At the r2SCAN+U level, cubic strontium manganite (SrMnO3) (Pm-3m, no. 221) (remark: without LO-TO splitting) shows a highest phonon wavenumber at q = 0 (without LO–TO splitting) of 500 cm^-1. Experimentally, it has a highest zone-centre phonon of 508 cm⁻¹ (polycrystal, 95.8% dense, 80 K, Raman).
According to r2SCAN with spin–orbit coupling, electrons in Cs2CO3 (Pnma) has a thermoelectric power (TEP) at 900 K with doping of 1e+18 per cubic centimetre of -568 uV/K, a thermoelectric power (TEP) at 900 K with doping of 1e+19 per cubic centimetre of -371 uV/K and a thermoelectric power (TEP) at 900 K with doping of 1e+20 per cubic centimetre of -184 uV/K.